Calculated properties

Task: estimate the GFN1-xTB (tight binding) result for CoNi₃Si₈ (Pmmm) (+2% biaxial strain in the (001) plane).
Answer: lowest Γ-point phonon frequency excluding acoustic modes (imaginary reported as negative) -96.93 1/cm

Q: What does DFT (PBE) give for CuAu-I Ga₀.₅Al₀.₅As?
A: The average volume per atom is 23.7 Å³ per atom.

Q: What does r2SCAN meta-GGA give for ordered ZnS₀.₅Se₀.₅ (P4̄m2)?
A: The average volume per atom is 21.0 Å³ per atom.

Task: estimate the DFT (PBE) result for CaLaTa₂O₆ (Fm3̄m).
Answer: bulk modulus B 190 GPa

Task: estimate the DFT (PBEsol) result for HfZr3N4 (Pm-3m) (remark: without LO-TO splitting).
Answer: maximum zone-center phonon frequency (no LO-TO splitting) 510 1/cm

Task: estimate the SevenNet-l3i5 (machine-learned potential) result for BAlAsSb (P3m1) (remark: without LO-TO splitting).
Answer: maximum zone-center phonon frequency (no LO-TO splitting) 580 1/cm

Experiment gives ZnCu (Pm-3m) a volume of 12.77 Å³/atom (diffraction).
Task: estimate the DFT-LDA result for beta-brass (ZnCu).
Answer: average volume per atom 11.9 Å³ per atom

Task: estimate the HSE06 hybrid DFT result for monoclinic NaOH (P2₁/m) (+2% biaxial strain in the (001) plane).
Answer: computed min. direct gap 4.767 eV